First-principles data

In experiments on C (Fd-3m), the highest zone-centre phonon is 1332 cm⁻¹ (diamond, single crystal, T2g, Raman). r2SCAN+D4 gives diamond (carbon) (remark: without LO-TO splitting) a top zone-centre optical mode of 1330 1/cm. MACE-MPA-0 (machine-learned potential) predicts that BaSr [Cmmm] (remark: without LO-TO splitting) has a top zone-centre optical mode of 82 1/cm. PET-OMAD-S+D3(BJ) (machine-learned potential) predicts that CsKCa2Sb2 (cesium potassium calcium antimonide) [P4mm] (remark: without LO-TO splitting) has a top zone-centre optical mode of 211 1/cm. PET-OMat-S (machine-learned potential) gives Fe3Al [Fm-3m] (+3.6% biaxial strain in the (111) plane) (remark: without LO-TO splitting) a top zone-centre optical mode of 353 1/cm. GGA-PBEsol gives InGa3AsSb3 [R3m] (remark: without LO-TO splitting) a top zone-centre optical mode of 243 1/cm. In experiments on unstrained GaN (F-43m), the highest zone-centre phonon is 552 cm⁻¹. r²SCAN predicts that beta-gallium nitride ((110) plane strained biaxially by +1%) (remark: without LO-TO splitting) has a top zone-centre optical mode of 544 1/cm. Stillinger-Weber (force field) gives Hg2SeTe [P3m1] (remark: without LO-TO splitting) a top zone-centre optical mode of 208 1/cm. GGA-PBEsol gives Hf2In2N (hafnium indium nitride) [R-3m] (remark: without LO-TO splitting) a top zone-centre optical mode of 539 1/cm. r²SCAN predicts that NiSiGe [Pmn21] (same cell size and shape as PtSiGe) (remark: without LO-TO splitting) has a top zone-centre optical mode of 302 1/cm. GGA-PBEsol predicts that Ge5SSe3Te [R3m] (remark: doubtful: it relaxed to a cell whose proportions differ from the given one's by over 8%; without LO-TO splitting) has a top zone-centre optical mode of 234 1/cm. PET-OMat-S (machine-learned potential) predicts that Pd8Te [I4/mmm] (+1% uniaxial strain along [001]) (remark: without LO-TO splitting) has a top zone-centre optical mode of 179 1/cm. GGA-PBEsol predicts that the Nb-Co-Zn compound Nb3Co4Zn [R-3m] (same cell size and shape as Cr3Co4Zn) (remark: without LO-TO splitting) has a top zone-centre optical mode of 337 1/cm. GGA-PBEsol gives the Ni-Cu-Al compound NiCuAl2 [Cm] (remark: without LO-TO splitting) a top zone-centre optical mode of 374 1/cm. HSE predicts that the Zr-Ag-Cu compound ZrAgCu [I4mm] (remark: without LO-TO splitting) has a top zone-centre optical mode of 206 1/cm. DFT-LDA predicts that PbHgSTe [Pmm2] (remark: without LO-TO splitting) has a top zone-centre optical mode of 224 1/cm. SevenNet-l3i5 (machine-learned potential) gives W2HfSi2C5 [P3m1] (remark: without LO-TO splitting) a top zone-centre optical mode of 829 1/cm. PET-OMat-S (machine-learned potential) gives the Mg-Ce-Sn compound MgCeSn [I4/mmm] ((100) plane strained biaxially by +3%) (remark: without LO-TO splitting) a top zone-centre optical mode of 208 1/cm. GGA-PBEsol predicts that the Nb-Pt-Cu compound NbPt2Cu [Pmmm] (remark: without LO-TO splitting) has a top zone-centre optical mode of 224 1/cm. HSE gives BaLa2InN (barium lanthanum indium nitride) [P4/mmm] (remark: without LO-TO splitting) a top zone-centre optical mode of 277 1/cm. GGA-PBEsol predicts that LiScSn2O6 (lithium scandium tin oxide) [R3] (+2.4% uniaxial strain parallel to [0001]) (remark: without LO-TO splitting) has a top zone-centre optical mode of 661 1/cm. r²SCAN gives MgCd4S3Te2 [I-4m2] (remark: without LO-TO splitting) a top zone-centre optical mode of 304 1/cm. Experimentally, unstrained SiO2 (P42/mnm) has a highest zone-centre phonon of 966.2 cm⁻¹ (Raman). AM05 gives silica (SiO2) [P6322] (+1.6% uniaxial strain parallel to [0001]) (remark: without LO-TO splitting) a top zone-centre optical mode of 1202 1/cm. GGA-PBEsol predicts that PbCd2SeTe2 [Cm] (+1.5% uniaxial strain parallel to [010]) (remark: without LO-TO splitting) has a top zone-centre optical mode of 179 1/cm. PET-MAD-S 1.6 (machine-learned potential) gives Nb3N (niobium nitride) [P-6m2] (remark: without LO-TO splitting) a top zone-centre optical mode of 568 1/cm.